Task: estimate the PBEsol result for ordered Al₂Si₀.₅Ge₁.₅O₇ (R3̄m).
Answer: bulk modulus 232 GPa

Q: What does vdW-DF3-opt2 give for NaF (I4/mmm)?
A: The lowest optical phonon at the zone centre (negative if imaginary) is 99.07 cm⁻¹.

Task: estimate the HSE06 result for Ca₄PAsI₂ (P2/m) (remark: doubtful).
Answer: electron effective mass 0.43 m_e

Task: estimate the PBEsol result for NaAgGa₂S₄ (I4̄).
Answer: elastic constant C33 55.46 GPa, elastic constant C44 22.66 GPa, Poisson's ratio (Hill average) 0.368, longitudinal speed of sound in a polycrystal 4.492 km/s, transverse speed of sound in a polycrystal 2.051 km/s and elastic Debye temperature 246.1 K

Q: What does rVV10 give for SrPb2O2Br2 (C2/m) (remark: doubtful)?
A: The hole mass (harmonic mean over directions) is 1.730 m_e.

Q: What does PET-OMAD-S (machine-learned potential) give for Al6AsP2Sb3 (C2/m)?
A: The formation energy is -0.1 eV/atom.

Q: What does LDA give for L12 CrPd₃ (Pm3̄m) (-1% uniaxial strain along [001])?
A: The density of states within about 0.4 eV of the Fermi level is 1.215 states/eV per atom and the largest spin moment on one atom is 2.853 μB.

Task: estimate the PBEsol result for LiVF6 (C2/m) (+2.4% uniaxial strain along [001], other dimensions held).
Answer: static dielectric constant 9

Task: estimate the HSE06+D3 result for HgB₂C₈N₈ (P3̄m1) (+1.5% biaxial strain in the (0001) plane).
Answer: lowest optical phonon at the zone centre (negative if imaginary) 50.80 cm⁻¹

Task: estimate the HSE06 result for Sn₆Se₂Te₃S (C2) (remark: doubtful: the cell isn't fully relaxed).
Answer: energy of mixing from Sn3SeTe2 and Sn3SeS2 in the Immm structure 3.542 meV/atom

Task: estimate the HSE06 result for GaAl₂N₂As (I4̄m2).
Answer: calculated band gap 0.0 eV

Task: estimate the HSE06 result for ordered Hg₀.₇₅Cd₀.₂₅S₀.₅Se₀.₅ (Cmm2).
Answer: calculated band gap 0.5 eV

Q: What does r²SCAN+D3(BJ) give for TaW5 (Cmmm)?
A: The volume is 16 Å³/atom.

Task: estimate the HISS result for PtCoO2 (R-3m).
Answer: volume 10 Å³/atom

Task: estimate the RPA@r²SCAN result for NbAu2 (P6/mmm).
Answer: formation energy -0.2 eV/atom

Task: estimate the HSE12 result for Na₂PdPtP₂S₈ (Fmmm).
Answer: calculated band gap 2.5 eV

Q: What does r2SCAN give for stannite-type Cu₂HgGeS₄?
A: The density is 5.515 g/cm³, the mean distance to the nearest neighbour is 2.304 Å, the lattice constant a is 5.507 Å, the lattice constant c is 10.49 Å and the mean distance from the Hg site to its 4 nearest neighbours is 2.567 Å.
In the lab, it shows a density of 5.5339 g/cm³ (tetragonal, low-temperature modification, X-ray density) and a = 5.48, c = 10.532 Å (powder X-ray diffraction).

Task: estimate the revTPSS result for TiAu₅ (P6̄2m) (remark: doubtful: the average over energy may be far from the value at the Fermi level itself, and can even change the other way).
Answer: density of states within about 0.2 eV of the Fermi level 0.638 states/eV per atom

Q: What does SevenNet-0 (machine-learned potential) give for NiAuIn (Imma) (remark: doubtful: it relaxed to a cell whose proportions differ from the given one's by over 8%)?
A: The bulk modulus is 100 GPa.

Task: estimate the AM05 result for Mn4Co4BiSb3 (P-43m).
Answer: density of states within about 0.4 eV of the Fermi level 0.693 states/eV per atom, spin polarisation near the Fermi level 66.19 % and largest spin moment on one atom 3.164 μB

Q: What does PET-OMAD-S (machine-learned potential) give for GaAlSe₃ (Cc)?
A: The volume is 25 Å³/atom.

Q: What does r2SCAN give for AgZn₂AlSe₂S₂ (Fmm2)?
A: The electron effective mass is 0.18 m_e.

Q: What does PBEsol give for Mg₃Sn₃Zn₂O₈ (P4mm)?
A: The electron effective mass is 0.34 m_e.

Q: What does PBEsol give for BaCa₂PSb (P4mm)?
A: The formation energy is -1.0 eV/atom.

Q: What does PBEsol give for Cd3Zn2STe4 (Imm2) (remark: doubtful)?
A: The static dielectric constant is 12.

Task: estimate the LDA result for Fe₂PdPt (I4̄m2) (remark: doubtful: it includes the strain energy of another functional's geometry).
Answer: energy of mixing from FePt and FePd in the I41/amd structure -10.64 meV/atom

Task: estimate the r2SCAN result for BaCdIn₃ (I4mm).
Answer: calculated band gap 0.0 eV

Task: estimate the Tersoff (force field) result for ordered Ge₀.₆₂₅Si₀.₃₇₅ (Pm) (+3.6% biaxial strain in the (001) plane, other dimensions held) (remark: without LO-TO splitting).
Answer: highest zone-center phonon 411 cm-1

Q: What does SevenNet-0 (machine-learned potential) give for ordered PbSe₀.₈Te₀.₂ (C2/m) (+0.75% uniaxial strain along [001])?
A: The volume is 31 Å³/atom.

Task: estimate the PBEsol result for α-TeO2 (P41212).
Answer: mean electronic relative permittivity 6.026, long-wavelength refractive index (mean over directions) 2.455 and birefringence (extraordinary less ordinary index) 0.167
Experiment gives it an electronic permittivity of 5.38 (alpha, tetragonal paratellurite, single crystal, along c, 300 K, FT-IR reflectance), a refractive index of 2.41 (paratellurite, single crystal) and a size of the birefringence of 0.16 (paratellurite, single crystal, at 589 nm).

Task: estimate the r2SCAN result for Hf₃SiO₈ (P4̄3m).
Answer: static dielectric constant 18

Task: estimate the r²SCAN+rVV10 result for ordered PtSe₁.₅Te₀.₅ (P3m1) (at 1 GPa).
Answer: volume 21 Å³/atom